Computed values

Q: What does DFT (r2SCAN) give for LiInTh2N4 (Cmmm, orthorhombic)?
A: The bulk modulus B is 153 GPa.

Task: estimate the r²SCAN+U result for ilmenite-type manganese metagermanate.
Answer: bulk modulus B 184 GPa

Task: estimate the r²SCAN+U result for MgVO2 (C2/m, monoclinic).
Answer: bulk modulus B 175 GPa

Task: estimate the DFT (r2SCAN) result for MnIrBe2 (Fm-3m, cubic).
Answer: bulk modulus B 188 GPa

Task: estimate the DFT (r2SCAN) result for Nb3S4 (Pmma).
Answer: bulk modulus B 113 GPa

Task: estimate the DFT (r2SCAN) result for magnesium silicide (Mg2Si) (Fm-3m, cubic).
Answer: bulk modulus B 58 GPa
Experiment gives it a bulk modulus of 57 GPa.

Q: What does r²SCAN+rVV10 give for MnGaAlTe4 (Pmn21, orthorhombic)?
A: The bulk modulus B is 31 GPa.

Task: estimate the LAK result for ZnSi3P2 (I-4, tetragonal).
Answer: bulk modulus B 92 GPa

Task: estimate the DFT (r2SCAN) result for LiNb2O5 (Cmcm, orthorhombic).
Answer: bulk modulus B 133 GPa

Task: estimate the DFT (r2SCAN) result for HfFeB2 (Pnma, orthorhombic).
Answer: bulk modulus B 211 GPa

Task: estimate the DFT (r2SCAN) result for nickel monophosphide (NiP) (Cmc21, orthorhombic).
Answer: bulk modulus B 173 GPa

Task: estimate the DFT-PBEsol result for Ti3Mo2Mn4Al3C6 (Cmcm).
Answer: bulk modulus B 188 GPa

Task: estimate the DFT-PBEsol result for V2Fe4BeSi (P4/mmm, tetragonal).
Answer: bulk modulus B 266 GPa

Q: What does DFT (r2SCAN) give for Zr4Ta17Mn16 (I4/mmm, tetragonal)?
A: The bulk modulus B is 183 GPa.

Task: estimate the r²SCAN+rVV10 result for Au2Se (P4/nmm).
Answer: bulk modulus B 35 GPa

Q: What does DFT (r2SCAN) give for Cr5Mn4FeH10 (P4/m, tetragonal)?
A: The bulk modulus B is 142 GPa.

Q: What does DFT (r2SCAN) give for InGaN2 (Pna21)?
A: The bulk modulus B is 166 GPa.

Task: estimate the DFT (r2SCAN) result for sodium hexafluoroniobate (NaNbF6) (Fm-3m, cubic).
Answer: bulk modulus B 26 GPa
As measured, it has a bulk modulus of 14.6 GPa (high-pressure powder diffraction).

Task: estimate the r²SCAN+rVV10 result for NaGaSe2 (I4/mcm).
Answer: bulk modulus B 34 GPa

Q: What does DFT (r2SCAN) give for Li3CoFeS4 (P1, triclinic)?
A: The bulk modulus B is 46 GPa.

Q: What does r²SCAN+U give for BaLaFe3O7 (Cmm2)?
A: The bulk modulus B is 91 GPa.

Q: What does DFT (r2SCAN) give for Sn4Ge (Imma, orthorhombic)?
A: The bulk modulus B is 47 GPa.

Q: What does DFT (r2SCAN) give for Cd3Fe5Ga4S16 (P1, triclinic)?
A: The bulk modulus B is 41 GPa.

Q: What does DFT (r2SCAN) give for Nb3CrFe2C (Fd-3m)?
A: The bulk modulus B is 196 GPa.